Simulation summary

Within DFT (PBE), intermetallic AgCu$_{2}$Al [#44] (-2.4% uniaxial strain along [001], other dimensions held) is found to have a theoretical energy band gap of 0.0 eV.
Within HSE06@PBE, magnesium cadmium oxide (Mg$_{3}$Cd$_{5}$O$_{8}$) [#6] is found to have a theoretical energy band gap of 1.9 eV.
Sn5Ge4Si [Cm] (+2% uniaxial strain along [010]) was studied in DFT-LDA, where its theoretical energy band gap equals 0.0 eV.
ScTaO4 [Cmmm] was studied in hybrid DFT (HSE06), where its theoretical energy band gap equals 4.1 eV.
lead hafnium zirconium oxide (Pb$_{2}$HfZrO$_{6}$) [#123] was studied in DFT-LDA, where its theoretical energy band gap equals 2.4 eV.
Within PBE0, CsBa2PCl2 [P-6m2] is found to have a theoretical energy band gap of 2.6 eV.
Within RPBE, Sr2HfRuO6 (strontium hafnium ruthenium oxide) [I4/m, no. 87] ((100)-plane biaxial strain: -1%) is found to have a theoretical energy band gap of 0.0 eV.
Within DFT-LDA, hafnium germanate (HfGeO$_{4}$) [#115] (on the lattice of HfZrO4) is found to have a theoretical energy band gap of 0.3 eV.
GeBi3InTe7 [P3m1] was studied in HSE06@PBE, where its theoretical energy band gap equals 0.5 eV.
In$_{2}$GeSiO$_{7}$ [#8] (+2.4% biaxial strain in the (010) plane) was studied in SCAN, where its theoretical energy band gap equals 2.5 eV.
Within DFT (PBEsol), V$_{2}$SiN$_{2}$S$_{2}$ [#187] is found to have a theoretical energy band gap of 0.0 eV.
cubic perovskite barium zirconium oxide (-2.4% uniaxial strain along [001]) was studied in DFT-LDA, where its theoretical energy band gap equals 2.9 eV. Experiment gives unstrained BaZrO3 (cubic perovskite, Pm-3m) a band gap of 5.3 eV.
thallium tin selenide (Tl$_{2}$SnSe$_{3}$) [#2] was studied in HSE06@PBE, where its theoretical energy band gap equals 1.1 eV. In the lab, Tl2SnSe3 (Pnma) shows a band gap of 1.3 eV.
Within DFT (PBEsol), a two-dimensional structure of Ni$_{2}$SeTe (+2.4% uniaxial strain along a shortest lattice vector, other dimensions held) is found to have a theoretical energy band gap of 0.0 eV.
Within GW (G0W0@PBEsol), rutile titanium(IV) oxide (remark: doubtful: the step to a band edge, which was taken from another method's bands, may not hold here) is found to have a theoretical energy band gap of 3.3 eV. Measurements on it find a band gap of 3.05 eV (rutile, approximate).
Within HSE06@PBE, CPb$_{2}$O$_{6}$ [#5] is found to have a theoretical energy band gap of 1.3 eV.
Within hybrid DFT (HSE06), calcium osmium hydride (Ca$_{2}$OsH$_{6}$) [#225] (+2% biaxial strain in the (110) plane, other dimensions held) is found to have a theoretical energy band gap of 4.0 eV.
Within DFT (PBEsol), IrNiGeSi [#26] (+1.2% uniaxial strain along [001]) is found to have a theoretical energy band gap of 0.0 eV.
GaAlO3 [Pmn21] (-0.5% biaxial strain in the (001) plane) was studied in HSE06@PBE, where its theoretical energy band gap equals 4.3 eV. When GaAlO3 (alloy, R-3c) is measured, the band gap is 6.45 eV (film, XPS energy-loss onset).
caesium hexafluorosilicate (Cs$_{2}$SiF$_{6}$) [#225] (at 5 GPa) was studied in LDA (VWN), where its theoretical energy band gap equals 7.8 eV.
Within HSE06@PBE, a two-dimensional structure of In$_{2}$TeSe is found to have a theoretical energy band gap of 1.8 eV.
hexagonal GST225 [#164] (-1.6% biaxial strain in the (0001) plane) was studied in LDA+SOC (remark: doubtful: the gap is so narrow that the bands may be crossed or inverted), where its theoretical energy band gap equals 0.1 eV. In the lab, unstrained Ge2Sb2Te5 (hexagonal, P-3m1) shows an optical gap of 0.5 eV.
Within RPBE, Cd3SnS2Se2 [P3m1] (on the lattice of Cd3ZnS2Se2) is found to have a theoretical energy band gap of 1.0 eV.
Cd$_{4}$SeTe$_{3}$ [#156] (+2% biaxial strain in the (0001) plane) was studied in PBE+D3(BJ), where its theoretical energy band gap equals 0.4 eV.